We ran PBEsol on cubic rubidium selenide (-1.2% biaxial strain in the (001) plane) and found that its polycrystalline longitudinal sound velocity is 2.780 km s⁻¹, its v_t (polycrystal) is 1.451 km s⁻¹ and its Debye temperature from elastic wave velocities is 139.9 K.
When MoSiC2 in P-4m2 is calculated with PET-OMAD-S (machine-learned potential), the average volume per atom is 11.5 Å3/atom.
When ordered In₀.₅Ga₀.₅Te in P4/mmm is calculated with PBEsol, the bulk modulus K is 52 GPa.
When Ti₂PtAl in P4/mmm is calculated with PBEsol, the average volume per atom is 15.6 Å3/atom.
When Ti3RuOs2 in P-3m1 is calculated with optB88-vdW, the density of states within about 0.4 eV of the Fermi energy is 0.265 states/eV per atom and the formation energy referenced to the Pm-3m phases of TiOs and TiRu is 0.020 meV/atom.
When TiMoGe₂ in P4mm is calculated with PBEsol, the density of states within about 0.2 eV of the Fermi energy is 0.476 states/eV per atom, the mean Fermi speed is 5.107 10⁵ m/s, the Hill shear modulus is 91.40 GPa, the E_VRH is 231.8 GPa, the elastic tensor component C11 is 259.9 GPa and the elastic tensor component C12 is 104.6 GPa.
When delafossite YCuO2 in R-3m is calculated with PBE, the calculated direct gap E_g,dir is 2.714 eV.
When TiNbCu2 in P-6m2 is calculated with PBEsol, the calculated E_g is 0.00 eV.
We ran WC on B2 TiRu in Pm-3m and found that its density of states within about 0.2 eV of the Fermi energy is 0.269 states/eV per atom and its mean Fermi speed is 6.586 10⁵ m/s.
When diyttrium carbide in R-3m (at 6 GPa) is calculated with PBEsol, the a-axis lattice constant is 3.482 Å, the c lattice constant is 17.58 Å, the density ρ is 5.120 g/cm^3, the average nearest-neighbor distance is 2.412 Å, the shortest C–neighbor distance in the first coordination shell is 2.412 Å and the distance from C to its farthest first-shell neighbor is 2.412 Å. In experiments on Y2C (anti-CdCl2 type, R-3m) at ambient pressure, a = 3.617, c = 17.96 Å.
When Ba₂PI in R-3m is calculated with PET-OMat-S+D3(BJ) (machine-learned potential) (remark: doubtful), the mean κ_lat (T = 300 K) is 1.855 W/(m K), the lattice thermal conductivity perpendicular to the c axis at 300 K is 2.067 W/(m K), the κ_ph ∥ c at 300 K is 1.430 W/(m K) and the average κ_L at 300 K (isotopically pure) is 1.858 W/(m K).
When AlB2-type yttrium diboride (+2% uniaxial strain along [11-20]) is calculated with r2SCAN, the density of states within about 0.2 eV of the Fermi energy is 0.281 states/eV per atom, the mean Fermi speed is 6.507 10⁵ m/s, the orientationally averaged unscreened plasma frequency is 5.102 eV, the orientationally averaged ρλ figure of merit is 12.66 10⁻¹⁶ Ω m², the E(ε) − E(0) is 5.145 meV/atom and the tension-positive uniaxial stress is 6.607 GPa.
When Hf₂Ni in I4/mcm is calculated with PBEsol, the density ρ is 13.33 g/cm^3, the average nearest-neighbor distance is 2.656 Å, the a-axis lattice constant is 6.351 Å, the c lattice constant is 5.137 Å and the mean bond length between the Ni site and its 10 nearest neighbours is 2.674 Å. As measured, it has a = 6.405, c = 5.252 Å.
We ran r2SCAN on rubidium azide in P4/mmm and found that its average volume per atom is 19.5 Å3/atom.
When HfTa₃B₈ in P6/mmm is calculated with PET-OMAD-S (machine-learned potential), the bulk modulus K is 262 GPa.
When ordered Ti₃Al₀.₅In₀.₅C in Fm-3m is calculated with PBEsol, the bulk modulus K is 162 GPa.
We ran PBEsol on AlB2-type titanium diboride (at 4.5 GPa) and found that its c-axis resistivity–mean free path product is 27.90 10⁻¹⁶ Ω m².
When delafossite copper aluminum oxide in R-3m (+0.5% biaxial strain in the (0001) plane) is calculated with PBEsol, the calculated E_g is 1.93 eV.
We ran EAM (force field) on B2 MgAg in Pm-3m and found that its average volume per atom is 19.7 Å3/atom. Measurements on MgAg (Pm-3m) find a volume of 18.16 Å³/atom (diffraction).
We ran MACE-MPA-0 (machine-learned potential) on NiCuAl in P3m1 and found that its average volume per atom is 12.4 Å3/atom.
When A15 V₃Pt in Pm-3n is calculated with PBE, the density of states within about 0.2 eV of the Fermi energy is 1.347 states/eV per atom.
We ran r²SCAN+D4 on aluminum phosphate in I-4 (at 12 GPa) and found that its average volume per atom is 10.5 Å3/atom. In the lab, AlPO4 (P3121) at ambient pressure shows a volume of 12.89 Å³/atom (diffraction).
We ran PBEsol on lithium niobite (LiNbO₂) and found that its elastic tensor component C33 is 256.3 GPa, its elastic tensor component C44 is 64.82 GPa, its isotropic Poisson ratio (VRH) is 0.228, its polycrystalline longitudinal sound velocity is 7.325 km s⁻¹, its v_t (polycrystal) is 4.348 km s⁻¹ and its Debye temperature from elastic wave velocities is 679.1 K.
We ran r2SCAN on Cs2AgInCl6 double perovskite in Fm-3m and found that its calculated E_g is 1.56 eV.